DFT results

According to HSE06, green phase Er-211 has a volume of 13.3 Å³ per atom. As measured, it has a volume of 13.40 Å³/atom (diffraction).